Calculated properties

| Compound | Space group | Case | Theory | Remark | Result | experiment |
|---|---|---|---|---|---|---|
| cubic TaRu3 intermetallic | Pm-3m, no. 221 | - | GGA-PBEsol | - | cell volume per atom 14.3 Å3/atom | - |
| cubic O3SnTi | Pm-3m, no. 221 | - | r2SCAN+rVV10 | - | calculated smallest valence-to-conduction band gap at the same k-point 1.294 eV | - |
| Ga4Se3S | P3m1 | - | r2SCAN+D3(BJ) | - | formation enthalpy -0.71 eV per atom | - |
| CuAu-I AlAs2Ga | - | +3% biaxial strain in the (110) plane, other dimensions held | GGA-PBE | - | energy difference ΔE with respect to the unstrained lattice 17.81 meV atom⁻¹; mean in-plane stress σ_∥ (positive = tensile) 3.854 GPa | - |
| rhombohedral BiGeSbSe4 | R3m, no. 160 | - | LDA | - | formation enthalpy -0.32 eV per atom | - |
| tetragonal Hf3ZrO8 (hafnium zirconium oxide) | P-4m2, no. 115 | - | LDA | - | calculated E_g 4.26 eV | - |
| alpha-Ga4GeO8 | C2/m, no. 12 | - | MACE-MPA-0 (machine-learned potential) | - | cell volume per atom 11.3 Å3/atom | volume = 10.84 Å³/atom (diffraction) |
| ScB6N7 | Fmm2 | - | r2SCAN+D3(BJ) | - | cell volume per atom 9.3 Å3/atom | - |
| tetragonal AsIn2P | P-4m2, no. 115 | - | GGA-PBEsol | - | Voigt–Reuss–Hill shear modulus 28.98 GPa; Young's modulus E in the Hill approximation 74.85 GPa; single-crystal elastic constant C11 105.2 GPa; single-crystal elastic constant C12 28.21 GPa; single-crystal elastic constant C13 46.83 GPa; single-crystal elastic constant C33 84.08 GPa | - |
| cubic carbon dioxide (CO2) | Fd-3m, no. 227 | - | GGA-PBEsol | doubtful: it includes the strain energy of another functional's geometry | formation enthalpy -0.34 eV per atom | - |
| monoclinic TiNb5 intermetallic | P2/m, no. 10 | - | r²SCAN | - | density of electronic states g(E) within roughly 0.2 eV on either side of the Fermi level 1.365 states/eV per atom | - |
| cubic Br6GeK2 | Fm-3m, no. 225 | - | LAK | - | electron effective mass m* 0.34 m₀ | - |
| cubic Pd3Al7 intermetallic | Im-3m, no. 229 | - | PET-OMat-S (machine-learned potential) | - | Voigt–Reuss–Hill shear modulus 41.29 GPa; Young's modulus E in the Hill approximation 110.0 GPa; single-crystal elastic constant C11 183.2 GPa; single-crystal elastic constant C12 71.99 GPa; single-crystal elastic constant C44 33.78 GPa; ν_VRH 0.332 | - |
| gallium monophosphide (GaP) | - | +1.6% biaxial strain in the (001) plane | GFN1-xTB (tight binding) | without LO-TO splitting | ω_max(Γ) 293 cm-1 | unstrained GaP (zinc blende, F-43m): highest zone-centre phonon = 367 cm⁻¹ (Raman spectroscopy) |
| L10 GaMn | - | - | GGA-PBE | without LO-TO splitting | ω_max(Γ) 262 cm-1 | - |
| GeSiO4 | Cmmm | -2% biaxial strain in the (001) plane | HSE03 | - | calculated smallest valence-to-conduction band gap at the same k-point 4.993 eV | - |
| rutile hafnium(IV) oxide | - | - | r²SCAN | - | volumetric mass density 9.397 g/cm3; average nearest-neighbor distance ⟨d_NN⟩ 2.079 Å; lattice parameter a 4.817 Å; lattice parameter c 3.206 Å; smallest separation between any hafnium atom and another atom 2.079 Å | HfO2 (phase not stated): density = 10.2 g/cm³ |
| AgCdC12 | P6/mmm | - | GGA-PBEsol | - | density of electronic states g(E) within roughly 0.4 eV on either side of the Fermi level 0.078 states/eV per atom | - |
| monoclinic Al3As3Ga4N4 | Cm, no. 8 | - | GGA-PBEsol | - | As-site bond length averaged over the 4 nearest neighbours 2.392 Å | - |
| Bi2Sr2CaCu2O8 | I4/mmm | at 3 GPa | AM05 | - | density of electronic states g(E) within roughly 0.4 eV on either side of the Fermi level 0.167 states/eV per atom | - |
| hexagonal SnGe (tin germanide) | P63mc, no. 186 | +2.4% uniaxial strain along [0001], other dimensions held | MACE-MPA-0 (machine-learned potential) | - | lowest optical phonon frequency at Γ (imaginary shown as negative) 45.91 cm-1 | - |
| Sr2CuO3 | Immm | - | PBE+D3 | - | density of electronic states g(E) within roughly 0.2 eV on either side of the Fermi level 0.121 states/eV per atom | - |
| trigonal caesium antimony iodide (Cs3Sb2I9) | P-3m1, no. 164 | +0.8% biaxial strain in the (0001) plane | GGA-PBE | - | lattice parameter a 8.733 Å; lattice parameter c 10.58 Å; volumetric mass density 4.239 g/cm3; average nearest-neighbor distance ⟨d_NN⟩ 3.272 Å; smallest first-neighbour distance of iodine 2.916 Å; d_max from I to its first coordination shell 3.188 Å | unstrained Cs3Sb2I9 (P-3m1): a = 8.435, c = 10.39 Å (diffraction) |
| CsLiTa2O6 | Fm-3m | - | MACE-MPA-0+D3(BJ) (machine-learned potential) | without LO-TO splitting | ω_max(Γ) 860 cm-1 | - |